First-principles data

Task: estimate the GGA-PBE result for a neutral Si-on-Co antisite (SiCo) (site 1 of 2) in orthorhombic Co3NiSi8 in Cmmm (24-atom cell, from the pure elements).
Answer: formation energy 3.03 eV

Task: estimate the PBEsol+D3 result for tetragonal CsKAgBiI4Br2 in I-4m2 (remark: doubtful: it includes the strain energy of another functional's geometry).
Answer: enthalpy of mixing ΔH_mix from the F-43m end members CsKAgBiBr6 and CsKAgBiI6 7.890 meV atom⁻¹

Task: estimate the GGA-PBEsol result for monoclinic MgCoO2 in Pc.
Answer: lattice constant a 3.188 Å, unit-cell edge length b 5.454 Å and c-axis lattice parameter 6.345 Å

Task: estimate the MACE-MPA-0 (machine-learned potential) result for anatase HfO2 in I41/amd.
Answer: volume 14.2 Å³ per atom
In experiments on HfO2 (P21/c), the volume is 11.53 Å³/atom (diffraction).

Q: What does GGA-PBEsol give for the (10-10) facet of hcp hafnium metal in P63/mmc (5.5 Å film)?
A: The workfunction is 4.05 eV.
In the lab, Hf (hcp, P63/mmc) shows a work function of 3.9 eV (photoemission).

Q: What does DFT-LDA give for the (010) surface of GeSiO4 in Cmmm (15.3 Å film)?
A: The valence band maximum below the vacuum level is 8.00 eV.

Task: estimate the GGA-PBEsol result for the (100) facet of monoclinic Te8S in C2 (14.7 Å film).
Answer: valence band maximum below the vacuum level 4.70 eV

Q: What does GGA-PBE give for Sn at the As position (SnAs) in hexagonal thallous arsenate in P63 (1 in 4)?
A: The computed largest gap near EF is 2.467 eV and the computed highest occupied to lowest unoccupied eigenvalue gap is 0.000 eV.

Task: estimate the GGA-PBE result for P at the O position (PO) (next to 1 Zr) in tetragonal lead zirconate titanate 50/50 in P4mm (8.33% P).
Answer: lattice constant a 5.636 Å, c-axis lattice parameter 4.946 Å, average distance from the dopant site to its nearest neighbor 2.594 Å and relative variation of the volume per atom 10.16 %

Q: What does HSE06@PBE give for the (110) surface of rutile GeO2 in P42/mnm (12.5 Å film)?
A: The valence band maximum below the vacuum level is 9.29 eV.

Q: What does TPSS give for Ag at the Si position (AgSi) in rutile-type silicon dioxide (1 in 8) (remark: doubtful)?
A: The net spin magnetic moment per cell is 0.500 Bohr magnetons and the maximum site-projected spin moment is 0.200 Bohr magnetons.

Q: What does MACE-MPA-0 (machine-learned potential) give for substitutional Pb (PbSb) in rhombohedral elemental antimony (1 in 32)?
A: The ΔE_sub is 0.20 eV.